Simulation summary

DFT-r2SCAN run on Ni3Ir5Al3Si5 [P1] finished: magnetic moment = 0.00 μB per atom
r²SCAN+rVV10 run on SnCdSb₂ [Pmc2₁, no. 26] finished: magnetic moment = 0.00 μB per atom
r²SCAN+U+rVV10 run on cubic CsMnF3 [Pm-3m] finished: magnetic moment = 0.00 μB per atom
r²SCAN+U run on RhMnO₃ [R3̄, no. 148] finished: magnetic moment = 0.80 μB per atom
r²SCAN+U run on PtMn₂CaO₆ [Cmmm, no. 65] (remark: the magnetic order is undecided) finished: magnetic moment = 0.61 μB per atom
r²SCANh run on IrAlIn₂S₆ [R3, no. 146] finished: magnetic moment = 0.00 μB per atom
r²SCAN+U run on Tl2Mn(H2P2O7)2(O2) [C2/m] (remark: the magnetic order is undecided) finished: magnetic moment = 0.11 μB per atom
r²SCAN+U run on NaTl2FeF6 [Fm-3m] finished: magnetic moment = 0.00 μB per atom
DFT-r2SCAN run on HfSr₂GeO₆ [R3̄, no. 148] finished: magnetic moment = 0.00 μB per atom
r²SCAN+D4 run on disulfur difluoride [C2, no. 5] finished: magnetic moment = 0.00 μB per atom
DFT-r2SCAN run on PbZr₂C MAX phase finished: magnetic moment = 0.00 μB per atom
DFT-r2SCAN run on Ni₂SrSiP₃ [P4₂/mmc, no. 131] finished: magnetic moment = 0.00 μB per atom
r²SCAN+rVV10 run on NbCrF₆ [P1̄, no. 2] finished: magnetic moment = 0.62 μB per atom
DFT-HSE06 run on lutetium nickelate perovskite [P2₁/c, no. 14] finished: magnetic moment = 0.20 μB per atom
DFT-r2SCAN run on MnSbO₂Cl [P2₁/c, no. 14] finished: magnetic moment = 0.00 μB per atom
DFT-r2SCAN run on Sn₂GaLa₂ [Pmc2₁, no. 26] finished: magnetic moment = 0.00 μB per atom
r²SCAN+rVV10 run on KNa(NO3)2 [R-3] finished: magnetic moment = 0.00 μB per atom
DFT-r2SCAN run on Ti₂LiSi₂ [P4/mbm, no. 127] finished: magnetic moment = 0.00 μB per atom
DFT-r2SCAN run on Cu₂Sr₁₁S₇ [R3m, no. 160] finished: magnetic moment = 0.00 μB per atom
r²SCAN+U run on Co2AsO3(AsO4) [P1] finished: magnetic moment = 0.00 μB per atom
DFT-r2SCAN run on Re₅Li₄N₁₀ [Cm, no. 8] finished: magnetic moment = 0.00 μB per atom
r²SCAN+U run on FeCo₃Zn₂O₈ [R3̄m, no. 166] finished: magnetic moment = 0.00 μB per atom
DFT-PBE run on Rb2YIO6 [Fm-3m] finished: magnetic moment = 0.00 μB per atom
DFT-r2SCAN run on CoRh₂Sb [I4/mmm, no. 139] finished: magnetic moment = 0.55 μB per atom [measured: saturation moment per atom = 0.65 μB (tetragonal D0_22 Heusler, single crystal, 2 K, magnetometry)]
DFT-PBE run on Co₂BeS₄ [Fd3̄m, no. 227] finished: magnetic moment = 0.00 μB per atom
DFT-PBE run on L21 InAg₂Gd finished: magnetic moment = 0.00 μB per atom
DFT-PBE run on Mg₄BaSi₂ [P4₂/mnm, no. 136] finished: magnetic moment = 0.00 μB per atom
DFT-r2SCAN run on CuIrB [Fdd2, no. 43] finished: magnetic moment = 0.00 μB per atom
r²SCAN+rVV10 run on GaSi₂As [I4̄2d, no. 122] finished: magnetic moment = 0.00 μB per atom
r²SCAN+rVV10 run on B2 GaNi finished: magnetic moment = 0.00 μB per atom
DFT-r2SCAN run on VMgO₃ [R3c, no. 161] finished: magnetic moment = 0.20 μB per atom
DFT-PBE run on AgPrGe [P6₃mc, no. 186] (remark: 4f moments left out) finished: magnetic moment = 0.00 μB per atom